Computed values

Ag3Br6Cl2Pd [C2/m]; r2SCAN+rVV10; mean atomic volume 25 Å³ per atom
Ge2Pt3 [Pnma]; r2SCAN; mean atomic volume 16 Å³ per atom [measured: volume = 15.83 Å³/atom (diffraction)]
Cl10ORu2Tl4 [I4/mmm]; r2SCAN+rVV10; mean atomic volume 25 Å³ per atom
GeInPt4Sc2 [Amm2]; r2SCAN; mean atomic volume 18 Å³ per atom
MgFeRh4Zn2 [P4/mmm]; r2SCAN; mean atomic volume 14 Å³ per atom
B2CaO6Sc [R-3]; r2SCAN; mean atomic volume 11 Å³ per atom
La2Rh3ZnGe4 [P-4m2]; r2SCAN; mean atomic volume 19 Å³ per atom
Y6FeAs2 [Pmc21]; r2SCAN; mean atomic volume 25 Å³ per atom
V4Cr2C3As3 [C2/c]; r2SCAN; mean atomic volume 12 Å³ per atom
AlFe5Y [Pnma]; r2SCAN; mean atomic volume 15 Å³ per atom
Yb2GaAsO6 [C2/m]; r2SCAN; mean atomic volume 11 Å³ per atom
HfO6Ra2Sn [Fm-3m]; r2SCAN; mean atomic volume 15 Å³ per atom
AgBF6Pb [P1]; r2SCAN+rVV10; mean atomic volume 15 Å³ per atom
SSi3Zr5 [P6_3/mcm]; r2SCAN; mean atomic volume 18 Å³ per atom
Ba2Mg3In2 [C2/m]; r2SCAN; mean atomic volume 33 Å³ per atom
Al4NiY [Pmma]; r2SCAN; mean atomic volume 17 Å³ per atom
Ga3N3OZn [P1]; r2SCAN; mean atomic volume 12 Å³ per atom
Ag2Cl8IrSr [P2/m]; r2SCAN+rVV10; mean atomic volume 24 Å³ per atom
GePtY [Pnma]; r2SCAN; mean atomic volume 19 Å³ per atom
Cl9K3Mn2Tl [P-3m1]; r2SCAN+U+rVV10; mean atomic volume 27 Å³ per atom
Ce3Li3MnSe8 [R-3m]; r2SCAN; mean atomic volume 25 Å³ per atom
LiThBr5 [C2/c]; r2SCAN+rVV10; mean atomic volume 36 Å³ per atom
C4Ni13Yb4 [Cmmm]; r2SCAN; mean atomic volume 13 Å³ per atom
BaSi4Y [Pbam]; r2SCAN; mean atomic volume 23 Å³ per atom
La2Rh4ZnSi3 [P-4m2]; r2SCAN; mean atomic volume 18 Å³ per atom
MgHf2Pt9 [P4/mmm]; r2SCAN; mean atomic volume 16 Å³ per atom
FeNi3 [P6_3/mmc]; r2SCAN; mean atomic volume 11 Å³ per atom [measured: FeNi3 (Pm-3m): volume = 11.14 Å³/atom (diffraction)]
ZrV6Sn4 [R-3m]; r2SCAN; mean atomic volume 17 Å³ per atom
BaCrO3 [C2221]; r2SCAN+U; mean atomic volume 13 Å³ per atom
I6K3LiTl2 [C2/m]; r2SCAN+rVV10; mean atomic volume 40 Å³ per atom
AuCu5Ge [Cmmm]; r2SCAN; mean atomic volume 14 Å³ per atom
F6Mn3O [P1]; r2SCAN+U; mean atomic volume 12 Å³ per atom